First-principles data

Crystal	Space group	Case	expt.	Method	Remark	top zone-centre optical mode [cm^-1]
TaTi₃C₂N₂	I4/mmm, no. 139	-	-	DFT-PBEsol	without LO-TO splitting	681
Hf₃Al₂B₄	R32, no. 155	-1.6% uniaxial deformation along [11̄00]	-	PET-OMAD-S (machine-learned potential)	without LO-TO splitting	765
TiSi2C3	P63mc	-	-	DFT-r2SCAN	without LO-TO splitting	874
CsScS₂	P6₃/mmc, no. 194	-3% uniaxial deformation along [11̄00]	-	DFT-r2SCAN	without LO-TO splitting	372
ZrRh₃B	Pm3̄m, no. 221	-	-	DFT-PBEsol	without LO-TO splitting	581
alpha-germanium telluride	R3m, no. 160	-0.5% uniaxial deformation along [11̄00]	unstrained GeTe (rhombohedral ferroelectric, R3m): highest zone-centre phonon 127 cm⁻¹ (Raman scattering)	MACE-MPA-0 (machine-learned potential)	without LO-TO splitting	141
In₂MnZnF₆	Fm3̄m, no. 225	biaxially strained by +1% in the (110) plane	-	DFT-PBEsol	without LO-TO splitting	449
MgIn₂GeO₆	R3, no. 146	-	-	DFT-r2SCAN	without LO-TO splitting	666
VP	I41md	-	-	CHGNet 0.3.0 (machine-learned potential)	without LO-TO splitting	362
MnNiPdSe₆	P312, no. 149	-	-	rVV10	not the ground state; without LO-TO splitting	246
RhPt₂Zn	Cmmm, no. 65	biaxially strained by -4.5% in the (001) plane	-	DFT-r2SCAN	without LO-TO splitting	256
SnGeSi₄	I4̄m2, no. 119	shear strain of +3.6% between the [110] and [001] directions	-	DFT-PBEsol	without LO-TO splitting	463
TiIrRuSn	I4̄m2, no. 119	-	-	DFT (LDA)	without LO-TO splitting	246
Rh₂Cu₃	I4/mmm, no. 139	external pressure of 16 GPa	-	DFT-r2SCAN	without LO-TO splitting	289
ZrCoNi4	F-43m	at 2.5 GPa	-	DFT-r2SCAN	without LO-TO splitting	403
CaAl₃Zn	I4mm, no. 107	-	-	DFT-PBEsol	without LO-TO splitting	358
MgLaPd2Ga	I-4m2	-	-	DFT-HSE06	without LO-TO splitting	263
Ag₂HgGeS₃Te	Cm, no. 8	biaxially strained by +3% in the (001) plane	-	DFT-PBEsol	without LO-TO splitting	345
Li₂MgSnSe₂Te₂	C2, no. 5	-	-	PET-OMat-S (machine-learned potential)	without LO-TO splitting	339
nickel monoaluminide	P2₁3, no. 198	-	-	DFT-HSE06	without LO-TO splitting	389
AgCuMgSnTe₄	I4̄, no. 82	-2% uniaxial deformation along [001]	-	MACE-MPA-0 (machine-learned potential)	without LO-TO splitting	223
Bi₂CrAlO₆	R3, no. 146	constrained to the Bi₂CrGaO₆ lattice	-	DFT-PBEsol	without LO-TO splitting	657
YLiO₂	R3̄m, no. 166	-	-	DFT-PBEsol	without LO-TO splitting	796
Mg₄Rh₃Cu	R3̄m, no. 166	-	-	DFT-PBEsol	without LO-TO splitting	322
Cs₂NaRhF₆	Fm3̄m, no. 225	-	-	DFT-r2SCAN	without LO-TO splitting	510
ScHfN	P-6m2	-	-	DFT-r2SCAN	without LO-TO splitting	563
Ba₂LaZrO₆	C2/m, no. 12	external pressure of 8 GPa	-	PET-MAD-S 1.6 (machine-learned potential)	without LO-TO splitting	695
Rb₂AgF₅	P4/mmm, no. 123	-	-	DFT-HSE06	without LO-TO splitting	562
3R-molybdenum diselenide	-	-	MoSe2 (bilayer, P63/mmc): highest zone-centre phonon 354 cm⁻¹ (few layers, 2 layers, 4 K, near-resonant Raman)	GFN1-xTB (tight binding)	doubtful: it relaxed to a cell whose proportions differ from the given one's by over 8%; without LO-TO splitting	290
BaTiMnP2O	Pmmm	-	-	DFT-PBEsol	without LO-TO splitting	539
MgCdHg2S4	P3m1	-	-	PET-OMAD-S+D3(BJ) (machine-learned potential)	without LO-TO splitting	362
MgHfIrAl	F-43m	-	-	PET-MAD-S 1.6 (machine-learned potential)	without LO-TO splitting	337